Calculated properties

| crystal | space group | system | method | remark | result | measured |
|---|---|---|---|---|---|---|
| CdZnV2O7 | C2 | (001) biaxial strain, ε = +2.25% | DFT-LDA | - | volume 13 Å^3/atom | - |
| CGT | - | freestanding sheet, cell parameters taken from CrSiTe3 | GGA-PBEsol | - | electron affinity χ 4.7 eV | - |
| HgBa2FeO4 | P4/mmm | - | GGA-PBEsol | doubtful | density of electronic states g(E) within roughly 0.2 eV on either side of the Fermi level 0.216 states/eV per atom; spin polarization around the Fermi energy -20.49 % | - |
| rock-salt TiN | Fm-3m | - | rSCAN | - | volume 9 Å^3/atom | volume = 9.51 Å³/atom (diffraction) |